Simulation summary

| Formula | Symmetry | Case | Functional | Result | lab value |
|---|---|---|---|---|---|
| YFe$_{2}$Ge$_{2}$ | No. 139 | point defect As$_{\mathrm{Ge}}$, x_As = 10% | PBEsol | density of states within about 0.4 eV of the Fermi level 0.942 states/eV per atom; spin polarisation near the Fermi level -19.62 %; largest spin moment on one atom 0.629 μB | - |
| Y$_{4}$SiSe$_{3}$ | No. 139 | point defect V$_{\mathrm{Si}}^{0}$, 32 atoms per supercell | OFR2 | density of states within about 0.4 eV of the Fermi level 0.427 states/eV per atom | - |
| Mg2YPd4Sn | R-3m | - | PBEsol | density of states within about 0.4 eV of the Fermi level 0.341 states/eV per atom | - |
| V$_{2}$W$_{6}$CN$_{7}$ | No. 156 | - | HSE06 | density of states within about 0.4 eV of the Fermi level 0.353 states/eV per atom | - |
| Ru2Co3Ni5 | P3m1 | - | r2SCAN | density of states within about 0.4 eV of the Fermi level 1.106 states/eV per atom; spin polarisation near the Fermi level -37.57 %; largest spin moment on one atom 2.019 μB | - |
| Zr$_{3}$C$_{2}$S | No. 194 | point defect N$_{\mathrm{C}}$, substituted fraction x = 1/16 | PBEsol | density of states within about 0.4 eV of the Fermi level 0.247 states/eV per atom | - |
| Li$_{2}$NiCu$_{9}$ | No. 164 | - | AM05 | density of states within about 0.4 eV of the Fermi level 0.363 states/eV per atom | - |
| L12 Fe$_{3}$Ga | - | - | r2SCAN | density of states within about 0.4 eV of the Fermi level 0.414 states/eV per atom; spin polarisation near the Fermi level -46.72 %; largest spin moment on one atom 2.519 μB | Fe3Ga (Fm-3m): ordered moment 2.5 μB (for Fe) |
| Hf4Nb2C3N3 | P2/m | - | optB86b-vdW | density of states within about 0.4 eV of the Fermi level 0.280 states/eV per atom | - |
| ZrTiNb$_{2}$N$_{4}$ | No. 156 | point defect V$_{\mathrm{N}}^{0}$ (next to 3 Nb and 3 Zr), 32 atoms per supercell | TM | density of states within about 0.4 eV of the Fermi level 0.368 states/eV per atom | - |
| Sr$_{2}$RuZnO$_{6}$ | No. 12 | point defect Hg$_{\mathrm{Zn}}$, substituted fraction x = 1/4 | r2SCAN | density of states within about 0.4 eV of the Fermi level 0.329 states/eV per atom; spin polarisation near the Fermi level 91.89 %; net spin moment of the cell 8 μB; largest spin moment on one atom 1.245 μB | - |
| Ta$_{3}$W | No. 123 | point defect V$_{\mathrm{Ta}}^{0}$ (next to 8 Ta), 32 atoms per supercell | HSE06 | density of states within about 0.4 eV of the Fermi level 0.839 states/eV per atom | - |
| NbO | Pm-3m | Ag substituting for Nb, 1 in 12 | r2SCAN | density of states within about 0.4 eV of the Fermi level 0.387 states/eV per atom | - |
| HfTiMoNi | F-43m | neutral Hf vacancy, 32-atom cell | r²SCAN+rVV10 | density of states within about 0.4 eV of the Fermi level 0.735 states/eV per atom | - |
| Zr$_{5}$CN$_{4}$ | No. 71 | - | MS-PBEl | density of states within about 0.4 eV of the Fermi level 0.300 states/eV per atom | - |
| Mo$_{6}$TlS$_{8}$ | No. 148 | - | r2SCAN | density of states within about 0.4 eV of the Fermi level 0.590 states/eV per atom | - |
| RuIrS$_{4}$ | No. 14 | - | TASK | density of states within about 0.4 eV of the Fermi level 0.462 states/eV per atom | - |
| Ba$_{3}$SrAu$_{4}$ | No. 229 | point defect Sr$_{\mathrm{Ba}}^{0}$, 32 atoms per supercell | r2SCAN | density of states within about 0.4 eV of the Fermi level 0.716 states/eV per atom | - |
| Pd$_{5}$Au$_{2}$Cu | No. 55 | point defect Au$_{\mathrm{Cu}}^{0}$, 32 atoms per supercell | r2SCAN | density of states within about 0.4 eV of the Fermi level 0.990 states/eV per atom | - |
| V$_{3}$Al | No. 223 | point defect Re$_{\mathrm{Al}}$, x_Re = 12.5% | r²SCAN+SOC | density of states within about 0.4 eV of the Fermi level 1.272 states/eV per atom | - |
| Au$_{2}$Cu$_{2}$Sn | No. 107 | - | LDA | density of states within about 0.4 eV of the Fermi level 0.295 states/eV per atom | - |
| AlB2-type HfB2 | P6/mmm | F substituting for B, 1 in 16 | r²SCAN+SOC | density of states within about 0.4 eV of the Fermi level 0.170 states/eV per atom | - |
| TaN | P-62m | Lu substituting for Ta (6-fold site), 1 in 18 | r²SCAN+rVV10 | density of states within about 0.4 eV of the Fermi level 0.122 states/eV per atom | - |
| YB$_{6}$ | No. 221 | point defect Au$_{\mathrm{Y}}$, substituted fraction x = 1/4 | PBEsol | density of states within about 0.4 eV of the Fermi level 0.126 states/eV per atom | - |
| V$_{2}$MoRu | No. 123 | point defect Ir$_{\mathrm{Ru}}$, substituted fraction x = 1/8 | r2SCAN | density of states within about 0.4 eV of the Fermi level 0.660 states/eV per atom | - |
| Nb$_{6}$VPd | No. 139 | point defect W$_{\mathrm{V}}$, substituted fraction x = 1/4 | PBEsol | density of states within about 0.4 eV of the Fermi level 0.974 states/eV per atom | - |
| Ti$_{8}$C$_{4}$O$_{3}$ | No. 12 | - | mBEEF | density of states within about 0.4 eV of the Fermi level 0.413 states/eV per atom | - |
| Ti4O5 | I4/m | Nb substituting for Ti, 1 in 16 | PBEsol | density of states within about 0.4 eV of the Fermi level 0.463 states/eV per atom | - |
| Sr$_{2}$ZnGa$_{4}$Ge$_{3}$ | No. 115 | - | PBEsol | density of states within about 0.4 eV of the Fermi level 0.287 states/eV per atom | - |
| Al$_{2}$B$_{5}$N$_{5}$As$_{2}$ | No. 160 | point defect P$_{\mathrm{N}}$ (site 4 of 5), x_P = 20% | mBEEF | density of states within about 0.4 eV of the Fermi level 0.086 states/eV per atom | - |
| Pd$_{7}$CuAs$_{2}$ | No. 139 | point defect Pb$_{\mathrm{As}}$, substituted fraction x = 1/6 | r²SCAN+SOC | density of states within about 0.4 eV of the Fermi level 0.458 states/eV per atom | - |
| Ge$_{4}$Si$_{11}$C | No. 6 | point defect Ga$_{\mathrm{Si}}$ (site 9 of 11), substituted fraction x = 1/22 | HSE06 | density of states within about 0.4 eV of the Fermi level 0.100 states/eV per atom | - |